First-principles data

Q: What does GGA-PBE give for L12 TaCo₃ in Pm3̄m, No. 221 (remark: without LO-TO splitting)?
A: The highest zone-center phonon is 256 cm⁻¹.

Task: estimate the PBE+D3 result for Na2Ca6BiSbO12 in R-3.
Answer: electron effective mass 0.57 electron masses

In experiments on unstrained CsCuCl3 (P6122), the volume is 26.94 Å³/atom (diffraction).
Q: What does SevenNet-0 (machine-learned potential) give for CsCuCl₃ in C222₁, No. 20 (-1% biaxial strain in the (001) plane)?
A: The volume is 28.5 Å³ per atom.

Task: estimate the SevenNet-0 (machine-learned potential) result for Sn₂SiGeS₈ in Pmmm, No. 47 (remark: doubtful: it relaxed to a cell whose proportions differ from the given one's by over 8%).
Answer: formation energy -0.17 eV per atom

In the lab, GeHfO4 (I41/a) shows a bulk modulus of 242 GPa (high-pressure angle-dispersive powder X-ray diffraction).
Task: estimate the GGA-PBE result for GeHfO₄ in Cmmm, No. 65.
Answer: bulk modulus 208 GPa

As measured, Pd3Fe (Pm-3m) has an ordered moment of 2.73 μB (ordered AuCu3 type, for Fe).
Task: estimate the WC result for L12 Pd3Fe in Pm-3m.
Answer: density of states within about 0.2 eV of the Fermi level 0.796 states/eV per atom, mean Fermi velocity 2.919 10⁵ m/s, spin polarisation near the Fermi level -46.03 % and largest spin moment on one atom 3.332 μB

Q: What does GGA-PBEsol give for Ga₅P₂As₂Sb in I4̄m2, No. 119?
A: The theoretical band gap is 0.43 eV.

Task: estimate the HSE result for Rb₂VNbO₆ in Fm3̄m, No. 225.
Answer: theoretical smallest direct gap 1.628 eV